First-principles data

We ran r2SCAN on KCa2N6 (I4/mmm) and found that its volume is 14.0 Å³ per atom. When Ra2PdTeO6 (C2/m, no. 12) is calculated with r2SCAN, the volume is 15.6 Å³ per atom. We ran r2SCAN on MgIrGa (Fdd2, no. 43) and found that its volume is 14.9 Å³ per atom. We ran r2SCAN on Ba3Y2O6 (I4/mmm, no. 139) and found that its volume is 18.7 Å³ per atom. When Ta2NiTe3 (C2/m, no. 12) is calculated with r2SCAN+rVV10, the volume is 23.5 Å³ per atom. When rhombohedral K2Sn2O3 (R-3m) is calculated with r2SCAN, the volume is 21.3 Å³ per atom. In the lab, it shows a volume of 21.28 Å³/atom (diffraction). When ScCr2VO6 (R3, no. 146) is calculated with r2SCAN+rVV10, the volume is 10.2 Å³ per atom. When Ca2Cu2ZnGe3 (Amm2) is calculated with r2SCAN, the volume is 18.9 Å³ per atom. We ran r2SCAN on ZrNi4Si3 (P4/mmm) and found that its volume is 13.0 Å³ per atom. We ran HSE06 on Ba3WO6 (Fm-3m, no. 225) and found that its volume is 17.2 Å³ per atom. When ScTi4PdBi2 (I4/mcm, no. 140) is calculated with PBE, the volume is 19.8 Å³ per atom. We ran r2SCAN on Cd2(CN2)F2 (P2/m, no. 10) and found that its volume is 14.0 Å³ per atom. We ran r2SCAN on Zr2OsPt (Amm2, no. 38) and found that its volume is 18.6 Å³ per atom. We ran PBE on Li5SiN3 (C2/m, no. 12) and found that its volume is 9.0 Å³ per atom. When BaFe2N3 (Cmc21, no. 36) is calculated with r2SCAN, the volume is 13.7 Å³ per atom. When K2PdBi2 (Cmmm, no. 65) is calculated with r2SCAN+rVV10, the volume is 32.5 Å³ per atom. When Na2CuMgF6 (P21/c, no. 14) is calculated with r2SCAN, the volume is 11.3 Å³ per atom. When K2SnSiTe4 (I-42m) is calculated with r2SCAN+rVV10, the volume is 33.9 Å³ per atom. When Tl4SnS3 (I4/mcm, no. 140) is calculated with r2SCAN+rVV10, the volume is 25.8 Å³ per atom. When Tl4SnS3 (P4/ncc) is measured, the volume is 27.26 Å³/atom (diffraction). When YPtSi (Pnma, no. 62) is calculated with PBE, the volume is 18.8 Å³ per atom. When KMgSb (P4/nmm, no. 129) is calculated with r2SCANh, the volume is 31.9 Å³ per atom. Experimentally, it has a volume of 31.65 Å³/atom (diffraction). We ran r2SCAN+rVV10 on chalcopyrite MgSiAs2 (I-42d) and found that its volume is 23.2 Å³ per atom. When SrTaF7 (Cmcm, no. 63) is calculated with r2SCAN, the volume is 19.6 Å³ per atom. We ran r2SCAN on Li2SrGe (Pmmn) and found that its volume is 23.0 Å³ per atom. When Cs2VF6 (P63mc) is calculated with r2SCAN+rVV10, the volume is 18.3 Å³ per atom. We ran PBE on Rb2HfS3 (Cmc21, no. 36) and found that its volume is 31.7 Å³ per atom. When SbH2SCl3 (P21/m, no. 11) is calculated with r2SCAN+D4, the volume is 23.9 Å³ per atom. When Li7Sn (Pm-3, no. 200) is calculated with r2SCAN, the volume is 19.3 Å³ per atom. We ran optB86b-vdW on Cu2ZrBr6 (P-3) and found that its volume is 27.0 Å³ per atom. When PCl4 (P-421m, no. 113) is calculated with r2SCAN+D4, the volume is 27.8 Å³ per atom. We ran r2SCAN on YCoSi (P4/nmm) (no spin) and found that its volume is 17.5 Å³ per atom. When Zr5Pt3 (P63/mcm, no. 193) is calculated with PBE, the volume is 20.1 Å³ per atom.